trigonal BaHfAs₂O₈ in P3̄m1, #164, on the lattice of BaHfP2O8 by AM05 → m_e* 0.47 mₑ
orthorhombic Y₄P₃Bi in Cmmm, #65 by HSE (remark: doubtful: it includes the strain energy of another functional's geometry) → enthalpy of formation -1.61 eV atom⁻¹
trigonal Al₆NP₄As in P3m1, #156 by TM → enthalpy of formation -0.48 eV atom⁻¹
Ir8Ge in I4/mmm, +3% biaxial strain in the (110) plane by PET-OMat-S (machine-learned potential) → mean atomic volume 14.9 Å^3/atom
orthorhombic YGa in Cmcm, #63 by BEEF-vdW → enthalpy of formation -0.65 eV atom⁻¹ [lab value: formation enthalpy = -140 kJ/mol (powder, high-temperature direct synthesis calorimetry)]
tetragonal Pd₅Ag₂Sb in I4/mmm, #139 by GGA-PBEsol → enthalpy of formation -0.25 eV atom⁻¹
tetragonal carbon ditelluride in P4₂/mnm, #136, at 2 GPa by HSE → calculated minimum direct band gap 0.959 eV
monoclinic In₂Al₅GaTe₄S₄ in Cm, #8, +3.6% biaxial strain in the (100) plane by HSE06+D3 → lattice parameter a 33.47 Å, lattice constant b 4.011 Å, cell parameter along the c axis 6.945 Å, density ρ 3.906 g/cm^3, mean nearest-neighbor separation 2.543 Å, minimum first-shell coordination distance d_min of Ga 2.491 Å
Ba2PtNiSb2 in P-6m2 by rev-vdW-DF2 → net magnetization 0.03 μB/atom
SO3 in P21/c, -1% uniaxial strain along [001] by LDA → calculated minimum direct band gap 5.749 eV
tetragonal YAg₂Ga₂ in I4/mmm, #139, at 7.5 GPa by SCAN+rVV10 → N(E) within ~0.2 eV of E_F 0.473 states/eV per atom
CsSrSb in P63/mmc by SCAN+rVV10 → enthalpy of formation -0.83 eV atom⁻¹
triclinic C₆H₁₂N₂PdS₄ in P1̄, #2, -3% biaxial strain in the (100) plane, other dimensions held by r²SCAN+D3(BJ) → calculated minimum direct band gap 2.466 eV
orthorhombic GaSeS in Pmna, #53 by r²SCAN → mean atomic volume 24.4 Å^3/atom
Ca2PtNi3P4 in P-4m2 by BEEF-vdW (remark: doubtful: it includes the strain energy of another functional's geometry) → enthalpy of formation -0.76 eV atom⁻¹
ZrTe2 in R-3m by rev-vdW-DF2 → elastic stiffness coefficient c13 10.60 GPa, elastic stiffness coefficient c33 34.81 GPa, elastic stiffness coefficient c44 4.46 GPa, Poisson's ratio (Voigt–Reuss–Hill average) 0.293
tetragonal Ir₅Al in P4/mmm, #123 by HSE → lowest Γ-point phonon frequency excluding acoustic modes (imaginary reported as negative) 77.16 cm-1
tetragonal CFN in P4/nmm, #129 by HSE06+D3 → calculated minimum direct band gap 7.305 eV
rhombohedral Ni₅Sn in R32, #155, spins ferromagnetic by AM05 (remark: doubtful: it includes the strain energy of another functional's geometry) → enthalpy of formation -0.10 eV atom⁻¹
trigonal Ga₂Al₄AsBi₅ in P3m1, #156, -1% biaxial strain in the (11-20) plane by GGA-PBEsol → calculated bandgap 0.00 eV
tetragonal Ti₄CoAg in P4/mmm, #123 by GGA-PBEsol → lattice parameter a 2.930 Å, cell parameter along the c axis 10.62 Å, density ρ 6.526 g/cm^3, mean nearest-neighbor separation 2.675 Å
triclinic In₄Hf₂GeO₁₂ in P1, #1 by HSE → calculated bandgap 3.95 eV
La2FeGaC in P4/mmm by optB86b-vdW → net magnetization 0.10 μB/atom
tetragonal LiLa₂AgO₂S₂ in P4̄m2, #115 by vdW-DF-C09 → mean atomic volume 17.7 Å^3/atom